r²SCAN+rVV10 run on orthorhombic Ca2RhNi2 [Immm, no. 71] finished: E_f = -0.21 eV atom⁻¹
r²SCAN run on tetragonal ordered HgS0.6Te0.4 [I-4m2, no. 119] finished: E_f = -0.19 eV atom⁻¹
SG4 run on MgBeSnPbP2As2 [P1] finished: E_f = -0.08 eV atom⁻¹
MACE-MPA-0 (machine-learned potential) run on Ga4AlSbAs4 [R3m] finished: E_f = -0.31 eV atom⁻¹
HSE06 run on rhombohedral PtS [R3m, no. 160] finished: E_f = -0.14 eV atom⁻¹; vs experiment: PtS (cooperite, P42/mmc): formation enthalpy -81.6 kJ/mol
r²SCAN run on monoclinic Na2LaBiSe4 [P2/m, no. 10] finished: E_f = -1.44 eV atom⁻¹
PBEsol run on rhombohedral ordered Cs1.5Na1.5P [R-3m, no. 166] finished: E_f = -0.24 eV atom⁻¹
HSE06 run on monoclinic ordered MgSe1.5S0.5 [Pm, no. 6] finished: E_f = -0.86 eV atom⁻¹
PET-OMAD-S (machine-learned potential) run on MgCdZn2TeS3 [Cm] finished: E_f = -0.77 eV atom⁻¹
SevenNet-0 (machine-learned potential) run on triclinic Mg4Cd2TeSe5 [P1, no. 1] finished: E_f = -0.99 eV atom⁻¹
r²SCAN+SOC run on Ta2TiN3 [Cm] finished: E_f = -1.41 eV atom⁻¹
PBEsol run on hexagonal ZrNiSn [P6_3mc, no. 186] finished: E_f = -0.67 eV atom⁻¹
r²SCAN run on tetragonal NbAg4 [I4/m, no. 87] finished: E_f = 0.34 eV atom⁻¹
PET-MAD-S 1.6 (machine-learned potential) run on trigonal Na2PbS2 [P-3m1, no. 164] finished: E_f = -1.05 eV atom⁻¹
HSE06 run on tetragonal Mg2ZnN2 [I4/mmm, no. 139] finished: E_f = -0.46 eV atom⁻¹
BLYP run on tetragonal CsAgMgTe2 [I-4m2, no. 119] (remark: doubtful: it includes the strain energy of another functional's geometry) finished: E_f = -0.86 eV atom⁻¹
SevenNet-0 (machine-learned potential) run on orthorhombic KCO2H [Cmcm, no. 63] finished: E_f = -1.36 eV atom⁻¹; vs experiment: formation enthalpy -679.7 kJ/mol (298.15 K, critically evaluated thermochemical data)
r²SCAN run on tetragonal LaV2Si2C [P4/mmm, no. 123] finished: E_f = -0.67 eV atom⁻¹
PET-OMAD-S (machine-learned potential) run on orthorhombic HfVTi2N4 [Cmmm, no. 65] finished: E_f = -1.73 eV atom⁻¹
LDA run on Pd9Cd2In [P-3m1] (remark: doubtful: it includes the strain energy of another functional's geometry) finished: E_f = -0.32 eV atom⁻¹
HSE06 run on ScZr3Ga2 [P-4m2] (remark: doubtful: it includes the strain energy of another functional's geometry) finished: E_f = -0.44 eV atom⁻¹
LDA run on orthorhombic GeMo3C3Sn [Amm2, no. 38] (remark: doubtful: it includes the strain energy of another functional's geometry) finished: E_f = 0.60 eV atom⁻¹
r²SCAN run on rhombohedral MgLa2HfO6 [R3, no. 146] (remark: doubtful) finished: E_f = -3.62 eV atom⁻¹
LDA run on Y3Ag2AuCu3In3 [Imm2] (remark: doubtful: it includes the strain energy of another functional's geometry) finished: E_f = -0.42 eV atom⁻¹